Simulation summary

## Pb3C2Ge [No. 156]
LDA results
density of electronic states g(E) within roughly 0.4 eV on either side of the Fermi level: 0.270 states/eV per atom

## Na3Bi [Fm-3m]
r2SCAN results
volume per atom: 28 A^3/atom

## Sc2Ge2Te5 [No. 164], -1.6% biaxial strain in the (0001) plane
rev-vdW-DF2 results
strain energy Es: 4.075 meV atom⁻¹
mean in-plane stress (negative in compression): -1.415 GPa

## La2Mn2O3Se2 [No. 139], -2% uniaxial strain along [100]
r2SCAN results
max. atomic spin moment ms: 3.924 μ_B
strain energy Es: 3.113 meV atom⁻¹
uniaxial stress σ (positive in tension): -2.804 GPa
measured: unstrained La2Mn2O3Se2 (I4/mmm): ordered moment 4.147 μB (for Mn, 6 K, neutron powder diffraction)